Simulation summary

ordered Sn0.5Ge0.5 in R3m, +1% biaxial strain parallel to (0001) by MACE-MPA-0 (machine-learned potential) -> average volume per atom 29.8 Å³ per atom
Cd4SSeTe2 in Pm, +0.5% [010] uniaxial strain by PET-MAD-S 1.6 (machine-learned potential) -> average volume per atom 31.1 Å³ per atom
GeSe2 in P6_222 by r²SCAN+rVV10 -> average volume per atom 34.1 Å³ per atom
In3Al2NAs4 in R3m by PET-OMat-S (machine-learned potential) -> average volume per atom 24.3 Å³ per atom
ordered Mg0.5Zn0.5O in R-3m, -4.5% biaxial strain parallel to (0001) by PBEsol -> average volume per atom 8.9 Å³ per atom
Fe5Co2Ni3 in P4/mmm by EAM (force field) -> average volume per atom 11.4 Å³ per atom
Hf3N4 in Fd-3m by CHGNet 0.3.0 (machine-learned potential) -> average volume per atom 13.4 Å³ per atom; vs expt.: Hf3N4 (I-43d): volume = 10.75 Å³/atom (diffraction)
Ba2NbZrO6 in P4/mmm by PBE -> average volume per atom 14.6 Å³ per atom